tetragonal Cr2B (dichromium boride) (space group I4/mcm) (biaxial ε∥ = -1%, (001) plane) was studied in DFT-PBEsol, where its V/N equals 9.0 Å³ per atom. Measurements on unstrained Cr2B (I4/mcm) find a volume of 9.67 Å³/atom (diffraction).
Within rev-vdW-DF2, rhombohedral Sn2Si5C4Ge3 (space group R3m) is found to have a V/N of 16.7 Å³ per atom.
Zr8Zn4InGa3 (space group Immm) (-1.5% biaxial strain in the (010) plane) was studied in DFT (r2SCAN), where its V/N equals 18.7 Å³ per atom.
Within PET-MAD-S 1.6 (machine-learned potential), hexagonal SnTi4C2Se (space group P-6m2) is found to have a V/N of 14.2 Å³ per atom.
orthorhombic Al3InAs4 (space group Amm2) was studied in DFT-PBEsol, where its V/N equals 24.1 Å³ per atom.
Within DFT-PBEsol, AgAuN2O6 (space group P2) (at 8 GPa) is found to have a V/N of 11.5 Å³ per atom.
Within DFT-PBEsol, rhombohedral Fe2S3 (iron(III) sulfide) (space group R-3) is found to have a V/N of 13.7 Å³ per atom.
trigonal In2TeSe (space group P3m1) (0% unlike-species pairs, P3m1 ordering) was studied in PET-MAD-S 1.6+D3(BJ) (machine-learned potential), where its V/N equals 32.2 Å³ per atom.
Within rev-vdW-DF2, trigonal SnNbS2Se2 (space group P-3m1) is found to have a V/N of 22.2 Å³ per atom.
tetragonal ZnSnPb2Te4 (space group P4/mmm) (at 6 GPa) was studied in PET-OMat-S (machine-learned potential), where its V/N equals 28.8 Å³ per atom.
trigonal Ni12Zr2Si7 (space group P-3) (biaxial ε∥ = -1.2%, (11-20) plane) was studied in hybrid DFT (HSE06), where its V/N equals 12.0 Å³ per atom.
Within MACE-MPA-0 (machine-learned potential), NaSbS2 (space group C2/c) is found to have a V/N of 25.0 Å³ per atom. Experimentally, NaSbS2 (P-1) has a volume of 23.95 Å³/atom (diffraction).